Computed values

TaWGe4 in P4/mmm | r2SCAN (remark: without LO-TO splitting) | highest optical phonon frequency at Γ 256 cm⁻¹
trigonal SrZn₂As₂ in P-3m1 | PET-OMAD-S (machine-learned potential) (remark: without LO-TO splitting) | highest optical phonon frequency at Γ 196 cm⁻¹
antifluorite Rb₂S in Fm-3m | PBE (remark: without LO-TO splitting) | highest optical phonon frequency at Γ 134 cm⁻¹
CoCuAl3 in P3m1 | EAM (force field) (remark: without LO-TO splitting) | highest optical phonon frequency at Γ 320 cm⁻¹
B1 MgSe, under +1.8% shear between [110] and [001] | PBEsol (remark: without LO-TO splitting) | highest optical phonon frequency at Γ 190 cm⁻¹
rhombohedral ZnGeN₂ in R-3m | PBE (remark: without LO-TO splitting) | highest optical phonon frequency at Γ 594 cm⁻¹ [experiment: ZnGeN2 (Pna21): highest zone-centre phonon 785.9 cm⁻¹ (single crystal, polarized micro-Raman)]
trigonal WMoC in P3m1, lattice fixed to that of HfMoC | r2SCAN (remark: without LO-TO splitting) | highest optical phonon frequency at Γ 526 cm⁻¹
tetragonal TiSiC₂ in P-4m2 | PET-MAD-S 1.6 (machine-learned potential) (remark: without LO-TO splitting) | highest optical phonon frequency at Γ 747 cm⁻¹
trigonal CdZnS₂ in P3m1 | PET-OMAD-S (machine-learned potential) (remark: without LO-TO splitting) | highest optical phonon frequency at Γ 322 cm⁻¹
cubic TiH₂ | PBEsol (remark: without LO-TO splitting) | highest optical phonon frequency at Γ 1312 cm⁻¹
hexagonal TiTaCu₂ in P-6m2 | PET-OMAD-S (machine-learned potential) (remark: without LO-TO splitting) | highest optical phonon frequency at Γ 234 cm⁻¹
zincblende BP in F-43m, P = 5 GPa | PBE (remark: without LO-TO splitting) | highest optical phonon frequency at Γ 823 cm⁻¹ [experiment: BP (zinc blende, F-43m) at ambient pressure: highest zone-centre phonon 794 cm⁻¹ (300 K, Raman scattering)]
rhombohedral PbCN₂ in R-3m | PBEsol (remark: without LO-TO splitting) | highest optical phonon frequency at Γ 1927 cm⁻¹
fluorite-type SrCl₂, uniaxial strain ε = -1.5% along [111] | PBEsol (remark: without LO-TO splitting) | highest optical phonon frequency at Γ 184 cm⁻¹
L12 LiAu₃ | PET-OMAD-S (machine-learned potential) (remark: without LO-TO splitting) | highest optical phonon frequency at Γ 288 cm⁻¹
WRu2Al in Fm-3m | PBEsol (remark: without LO-TO splitting) | highest optical phonon frequency at Γ 315 cm⁻¹
orthorhombic NbWSi₄ in Cmmm | r2SCAN (remark: without LO-TO splitting) | highest optical phonon frequency at Γ 402 cm⁻¹
alpha-Mg, P = 2 GPa | PBE (remark: without LO-TO splitting) | highest optical phonon frequency at Γ 269 cm⁻¹ [experiment: Mg (hcp, P63/mmc) at ambient pressure: highest zone-centre phonon 7.23 THz (290 K, Γ3+ mode, from force-constant fit to measured phonon data)]
trigonal In₃NP₂ in P3m1 | PBEsol (remark: without LO-TO splitting) | highest optical phonon frequency at Γ 491 cm⁻¹
CaF2-type PtAl₂, +4.5% (110) biaxial strain | MEAM (force field) (remark: without LO-TO splitting) | highest optical phonon frequency at Γ 492 cm⁻¹
rocksalt CdO | PBEsol (remark: without LO-TO splitting) | highest optical phonon frequency at Γ 254 cm⁻¹ [experiment: highest zone-centre phonon 262 cm⁻¹ (rocksalt, infrared measurements)]
half-Heusler LuPtSb | LDA (remark: without LO-TO splitting) | highest optical phonon frequency at Γ 152 cm⁻¹
LiC in Immm, at 8 GPa | PBEsol (remark: without LO-TO splitting) | highest optical phonon frequency at Γ 1918 cm⁻¹ [experiment: LiC (Immm) at ambient pressure: highest zone-centre phonon 1872 cm⁻¹ (powder, Raman at room temperature)]
lime (CaO), P = 12 GPa | LDA (remark: without LO-TO splitting) | highest optical phonon frequency at Γ 349 cm⁻¹ [experiment: CaO (Fm-3m) at ambient pressure: highest zone-centre phonon 311 cm⁻¹]